Simulation summary

## Al₇P₂AsSb₄ (R3m), Sn(Sb) center (site 1 of 4), substituted fraction x = 1/16
r²SCAN+D3(BJ) results
remark: doubtful: the moment doesn't fit the electron count, so bands are partly filled on this k-mesh
calculated largest energy gap near the Fermi level: 0.306 eV
calculated energy gap between occupied and unoccupied states: 0.000 eV

## Ba₂Mg₂Ga (P1̄), Si(Ga) center, substituted fraction x = 1/6
r²SCAN results
density of electronic states g(E) within roughly 0.4 eV on either side of the Fermi level: 0.588 states/eV per atom

## ZrTaC₂ (R3̄m)
HSE03 results
density of electronic states g(E) within roughly 0.4 eV on either side of the Fermi level: 0.218 states/eV per atom

## GeAs2Te4 (R-3m), P substituting for Ge, 1 in 4
r²SCAN+rVV10 results
remark: doubtful
cell parameter along the c axis: 40.31 Å

## SrAu₂AgGe (Imm2)
r²SCAN+D3(BJ)-ATM results
density of electronic states g(E) within roughly 0.2 eV on either side of the Fermi level: 0.403 states/eV per atom

## BaSn₂O₃ (C2/c)
PBEsol results
direction-averaged hole mass mh (harmonic mean): 0.726 mₑ
Voigt–Reuss–Hill shear modulus: 18.22 GPa
VRH Young's modulus: 47.98 GPa
Poisson's ratio (Hill): 0.317
longitudinal wave velocity of the polycrystalline aggregate: 3.431 km s⁻¹

## Y₂RuAgC (P4/mmm)
SOGGA11 results
density of electronic states g(E) within roughly 0.4 eV on either side of the Fermi level: 0.458 states/eV per atom

## Sc₃Hf₂NbN₆ (C2/m)
SevenNet-l3i5 (machine-learned potential) results
remark: without LO-TO splitting
maximum zone-center phonon frequency (no LO-TO splitting): 559 cm^-1

## Ga₆AsP₄Sb (P1)
HSE06 results
average distance between As and its 4 nearest neighbours: 2.456 Å

## Hg2Zn2SeTe3 (Pm), P substituting for Se (site 1 of 2), 1 in 4
r²SCAN+D3(BJ) results
substitutional energy: 1.10 eV

## AgBO₂ (C2/c)
rev-vdW-DF2 results
bulk modulus B: 82 GPa

## Ag₂HgSnSe₄ (Pmn2₁), Te(Ag) center, substituted fraction x = 1/8
HSEsol results
calculated largest energy gap near the Fermi level: 0.588 eV
calculated energy gap between occupied and unoccupied states: 0.588 eV
net spin magnetisation per cell: 1 Bohr magnetons
maximum spin magnetic moment on a single atom: 0.481 Bohr magnetons

## YScInN₃ (C2), Pb(In) center (site 1 of 2), substituted fraction x = 1/6
r²SCAN results
calculated largest energy gap near the Fermi level: 0.693 eV
calculated energy gap between occupied and unoccupied states: 0.071 eV

## V₃SnO₈ (P2), Bi(V) center (site 2 of 3), substituted fraction x = 1/6
r²SCAN+D3(BJ) results
remark: doubtful: it includes the strain energy of another functional's geometry
substitutional energy: 4.27 eV

## MgZn₆Se₅Te₂ (R3m), V(Se)⁰ center (site 3 of 5), 42-atom simulation cell
r²SCAN0 results
calculated largest energy gap near the Fermi level: 2.111 eV
calculated energy gap between occupied and unoccupied states: 2.111 eV

## Ta₃NbP₄ (Imm2)
r²SCAN+SOC results
density of electronic states g(E) within roughly 0.4 eV on either side of the Fermi level: 0.186 states/eV per atom

## CrPdP, film with its surfaces parallel to the (101̄0) planes, t ≈ 11 Å, outermost Cr atoms replaced with Mn
r²SCAN results
work function: 4.14 eV

## Y3GeTe2 (C2/m), (010) surface, 12.7 Å film
HSE06 results
remark: doubtful: it includes the strain energy of another functional's geometry
surface energy: 1.38 J m⁻²

## HgZnSe2 (Pmn21), neutral Zn vacancy, 32-atom cell, from the pure elements
r²SCAN results
ΔEf: 3.24 eV

## SrPt4Sb4P2 (Cc)
r²SCAN results
volume per atom: 22.0 Å³ per atom

## HfZrGe2 (Pmc21)
r²SCAN+SOC results
remark: doubtful: it includes the strain energy of another functional's geometry
E_form: -0.79 eV per atom

## Sc2Pt9Ni (P4/mmm), Au substituting for Pt (site 1 of 4), 1 in 18
HLE17 results
remark: doubtful
net spin magnetisation per cell: 2.698 Bohr magnetons
maximum spin magnetic moment on a single atom: 0.865 Bohr magnetons

## Co2PdNi (P-6m2)
r²SCAN results
net magnetic moment μ: 1.22 μB per atom

## ferroelectric LiTaO₃ (R3c)
MGGAC results
calculated largest energy gap near the Fermi level: 4.502 eV
calculated energy gap between occupied and unoccupied states: 4.502 eV
experiment: optical gap 4.7 eV (near-stoichiometric ferroelectric LiTaO3, UV-visible-NIR absorption)